Crystal; Symmetry; Case; measured; Functional; Remark; Result
Sn₆AlGa₂N₃; C2/m; -; -; PBEsol; -; bulk modulus K 66 GPa
MgHg₄S₃Se₂; R3m; -; -; r²SCAN; -; bulk modulus K 55 GPa
Y3CoAl3Si2; P-62m; +4.5% shear strain between [0001] and [1-100]; -; WC; -; theoretical band gap 0.0 eV
Gd₂Pd₆In; P-3m1; -; -; PBEsol; -; bulk modulus K 120 GPa
RbKCuP; P21/m; -; -; HSE06; -; theoretical band gap 1.9 eV
UIrAl; P-62m; -; -; SevenNet-l3i5 (machine-learned potential); -; volume 19 Å^3/atom
LaFeIrSi₂; F222; I-4m2 ordering; -; optB88-vdW; -; DOS within ~0.4 eV of EF 0.562 states/eV per atom
Ni₃Cd; I4/mmm; -; -; SCAN; -; "DOS within ~0.2 eV of EF 0.879 states/eV per atom; mean carrier speed at the Fermi energy 2.736 10⁵ m/s; spin polarization P close to the Fermi level -65.25 %; maximum atom-resolved spin moment 0.730 μB"
Pd₃In; Pm-3m; uniaxial strain ε = +0.8% along [111]; -; r²SCAN; -; volume 16 Å^3/atom
Cs2K2CdAsP; R-3m; R-3m order with 100% unlike pairs; -; MS1; doubtful: it includes the strain energy of another functional's geometry; ΔHf -0.4 eV atom⁻¹
Ti3Sn; Pm-3m; -; -; PBEsol; -; bulk modulus K 124 GPa
YSc2Al2N5; C2/m; -0.5% biaxial strain in the (001) plane; -; SCAN; -; theoretical band gap 1.2 eV
Li₂HfBr₆; P-31m; -; -; rev-vdW-DF2; without LO-TO splitting; highest optical phonon frequency at Γ 278 1/cm
PtSn₂Nb₂S₁₀; P-3m1; at a pressure of 4 GPa; -; HSE06+D3(BJ); -; DOS within ~0.4 eV of EF 0.199 states/eV per atom
Pd₃Au₂AgIn₂; R3m; -; -; optPBE-vdW; doubtful: it includes the strain energy of another functional's geometry; ΔHf -0.3 eV atom⁻¹
Al₂BAs₃; Imm2; under +0.75% shear between [001] and [100]; -; PBEsol; without LO-TO splitting; highest optical phonon frequency at Γ 598 1/cm
Cd3Mg3S2Te4; P3m1; -; -; PBEsol; -; "direction-averaged hole mass mh (harmonic mean) 0.296 mₑ; shear modulus (VRH average) 13.22 GPa; Hill-averaged Young's modulus 35.96 GPa; elastic constant C11 61.58 GPa; elastic constant C12 35.37 GPa"
chloranil (C₆Cl₄O₂); -; under biaxial strain of +1.5% in the (001) plane, other dimensions fixed; -; rVV10; doubtful; direction-averaged hole mass mh (harmonic mean) 2.425 mₑ
Cs₃Cl₂Br; P-6m2; -; -; PET-OMat-S (machine-learned potential); -; bulk modulus K 11 GPa
Fe5Sn; P-3m1; -; -; SCAN; -; volume 13 Å^3/atom
Y₄Zn₄AlPb; P4/m; -1.6% biaxial strain parallel to (100); -; PBEsol; -; volume 21 Å^3/atom
Mo₂C; Pbcn; +1.5% biaxial strain parallel to (100); "Mo2C (orthorhombic beta phase, Pbcn): a = 4.733, b = 6.029, c = 5.205 Å (300 K, Pbcn setting, powder XRD, on the paper's own axes); unstrained Mo2C (β, orthorhombic, Pbcn): density = 9.18 g/cm³"; r²SCAN; -; "lattice parameter along the a axis 4.655 Å; cell parameter along the b axis 6.149 Å; lattice constant c 5.288 Å; theoretical density 8.948 g/cm3; avg. NN distance rNN 2.103 Å; shortest C–neighbor distance in the first coordination shell 2.103 Å"
Y2In4O9; Cm; +2% biaxial strain in the (001) plane; -; PBEsol; -; "E_strain 8.147 meV per atom; average in-plane normal stress (+ tensile, − compressive) 5.229 GPa"
Cs₅CoSeO₂; P4/mmm; -; -; HSE06; doubtful: it includes the strain energy of another functional's geometry; ΔHf -1.2 eV atom⁻¹